Simulation summary

LiAgO (Cmmm); LDA (remark: doubtful: the cell and its end members may not have kept one structure); excess enthalpy over a mechanical mixture of P42/mnm Li2O and P42/mnm Ag2O -44.63 meV/atom
BaAlGaSiSe6 (P1); LDA; volume 24.9 Å^3/atom
MgScTiCSn (Pmmm), +2.25% axial strain along [010] at fixed cross-section; r²SCAN (remark: without LO-TO splitting); highest phonon wavenumber at q = 0 (without LO–TO splitting) 562 1/cm
Ti2W7 (P-3m1); MACE-MPA-0 (machine-learned potential); lowest q = 0 optical phonon frequency ν_opt (minus sign if imaginary) 103.7 1/cm
W5Cu (Cmmm); PBEsol; bulk modulus B 286 GPa
ordered PbS0.5Se0.5 (I4_1/amd); HSE06; computed direct band gap 0.800 eV [experiment: PbS0.5Se0.5 (alloy, Fm-3m): band gap = 0.33 eV (300 K)]
KInS2 (R3m), with the lattice vectors of TlInS2; HSE06; computed bandgap 2.91 eV
Mg3Zn3S2Te4 (Cm); PET-MAD-S 1.6 (machine-learned potential); bulk modulus B 46 GPa
RuRh4Co5 (P4/mmm); PBEsol (remark: doubtful: it relaxed to a cell whose proportions differ from the given one's by over 8%); lowest q = 0 optical phonon frequency ν_opt (minus sign if imaginary) 80.17 1/cm
Ca3LaFe4C4 (I4mm); MACE-MPA-0 (machine-learned potential); lowest q = 0 optical phonon frequency ν_opt (minus sign if imaginary) 75.52 1/cm
GaAl2BN4 (I-4), at a pressure of 9 GPa; PBE0; computed direct band gap 5.098 eV
Cs2RbRhF6 (R-3); PBEsol; volume 19.4 Å^3/atom
PbSiO4 (Cmmm); r²SCAN; crystallographic density D_x 7.732 g cm⁻³; nearest-neighbor distance averaged over all atoms 1.850 Å; unit cell dimension a 6.433 Å; unit cell dimension b 6.609 Å; c 3.023 Å; mean Pb-site bond distance (CN = 6) 2.135 Å
hexagonal La2O3 (P-3m1), +3% axial strain along [11-20] at fixed cross-section; DD-RSH-CAM; computed direct band gap 6.608 eV [experiment: La2O3 (C-form, Ia-3): optical gap = 5.6 eV (film, onset of strong absorption, UV absorption edge)]
HfIn2N2 (Pm); r2SCAN+D3(BJ); computed bandgap 0.00 eV
BN (P-6m2), uniaxially strained by -3% along [1-100]; r2SCAN+rVV10; volume 8.6 Å^3/atom [experiment: unstrained BN (F-43m): volume = 5.91 Å³/atom (diffraction)]
Ca2HgNSb (P4/mmm); PET-MAD-S 1.6 (machine-learned potential); bulk modulus B 63 GPa
MoCu3 (Pmmm); SG4; volume 12.5 Å^3/atom
Li2InYSe4 (P2/m); PBEsol (remark: without LO-TO splitting); highest phonon wavenumber at q = 0 (without LO–TO splitting) 277 1/cm
2H-ScCuO2; PBEsol; volume 12.6 Å^3/atom [experiment: volume = 12.74 Å³/atom (290 K, diffraction)]
HfLuB4 (Pmmm); LDA; electronic DOS in a window of about ±0.2 eV centered on the Fermi energy 0.189 states/eV per atom
Mg5ZnO6 (R32), -1% biaxial strain parallel to (0001); PBEsol; lowest q = 0 optical phonon frequency ν_opt (minus sign if imaginary) 162.2 1/cm; directionally averaged lattice thermal conductivity κ_L at room temperature 24.09 W m⁻¹ K⁻¹; in-plane (⊥ c) lattice thermal conductivity at room temperature 17.95 W m⁻¹ K⁻¹; c-axis lattice thermal conductivity at room temperature 36.37 W m⁻¹ K⁻¹; average κ_L at room temperature (isotopically pure) 24.88 W m⁻¹ K⁻¹
CdHg3O4 (Pm), -1% biaxial strain in the (010) plane; r2SCAN+D3(BJ); computed direct band gap 1.398 eV
Sn2ZrSe6 (R-3), -1.2% biaxial strain parallel to (0001); r2SCAN+D3(BJ); elastic strain energy 2.843 meV/atom; average in-plane stress (σ_xx + σ_yy)/2 (tensile > 0) -1.483 GPa